Calculated properties

Task: estimate the HSEsol result for a GdLa2O3(10-10) slab [P-3m1, #164] (9.2-Å-thick slab).
Answer: magnetic moment 1.21 μB per atom

Q: What does DFT-PBEsol give for Sb substituting for Bi in YSc2CBi [P2/m, #10] (site fraction 1/6)?
A: The density of states within about 0.4 eV of the Fermi level is 0.731 states/eV per atom.

Q: What does WC give for Cu4Zn2Sn2TeS5Se2 [P1, #1] (distant dopant pair) (remark: doubtful: it includes the strain energy of another functional's geometry)?
A: The interaction energy of the pair (negative for attraction) is -0.122 eV.

Task: estimate the DFT (r2SCAN) result for a neutral Sc vacancy defect in Sc4ZrN4 [I4/m, #87] (36 atoms per supercell).
Answer: mean outward shift of the defect site's first shell of neighbours 0.141 Å and largest shift of a host atom 0.177 Å

Task: estimate the MN15-L result for Sc2In3AlN6 [P31m, #157].
Answer: calculated widest gap near the Fermi level 1.563 eV and calculated gap between filled and empty levels 1.563 eV

Task: estimate the r2SCAN+rVV10 result for a Mg3MnO4(100) slab [I4/mmm, #139] (8.5-Å-thick slab) (remark: not the ground state).
Answer: largest spin moment on one atom 4.324 μB

Task: estimate the AM05 result for Hf3AlN [Cmcm, #63].
Answer: density of states within about 0.4 eV of the Fermi level 0.516 states/eV per atom

Q: What does DFT (r2SCAN) give for Ag substituting for Cu (site 2 of 2) in beta-Cu3V2O8 (site fraction 1/6) (remark: not the ground state)?
A: The lattice constant a is 6.298 Å, the lattice constant b is 7.981 Å, the lattice constant c is 6.537 Å, the mean distance from the doped site to its 4 nearest neighbours is 2.114 Å and the change in volume per atom is 3.606 %.

Task: estimate the DFT (r2SCAN) result for a neutral W vacancy defect (next to 4 Nb and 4 W) in NbW3 [Fm-3m, #225] (32 atoms per supercell).
Answer: mean outward shift of the defect site's first shell of neighbours -0.048 Å and largest shift of a host atom 0.112 Å

Q: What does MACE-MPA-0 (machine-learned potential) give for Ni2SnO4 [Fd-3m, #227]?
A: The Poisson's ratio (Hill average) is 0.359, the longitudinal speed of sound in a polycrystal is 6.254 km/s, the transverse speed of sound in a polycrystal is 2.934 km/s and the elastic Debye temperature is 436.9 K.

Task: estimate the DFT-PBEsol result for In substituting for Cd (site 3 of 3) in MgCd7Te8 [I-42m, #121] (site fraction 1/14).
Answer: substitution energy 0.87 eV

Q: What does HSEsol give for a CaRuO3(001) slab [Pnma, #62] (7.9-Å-thick slab)?
A: The calculated band gap is 0.00 eV.
Experimentally, bulk CaRuO3 (Pnma) has a band gap of 0 eV (a metal, no gap).

Task: estimate the DFT-PBEsol result for a neutral O vacancy defect (site 1 of 4) in La5Ir2O12 [C2/m, #12] (38-atom host supercell, chemical potentials taken from the elemental phases).
Answer: formation energy 3.26 eV

Q: What does vdW-DF2 give for a BaVAs2O8(100) slab [C2/m, #12] (4.1-Å-thick slab)?
A: The density of states within about 0.2 eV of the Fermi level is 0.550 states/eV per atom, the spin polarisation near the Fermi level is 10.26 % and the largest spin moment on one atom is 0.035 μB.

Task: estimate the HISS result for a 2D sheet of BSe [R3m, #160] (layer count 1).
Answer: calculated band gap 3.88 eV

Q: What does DFT (r2SCAN) give for a RhCo2Ni(11-20) slab [P3m1, #156] (6.4-Å-thick slab)?
A: The calculated band gap is 0.00 eV.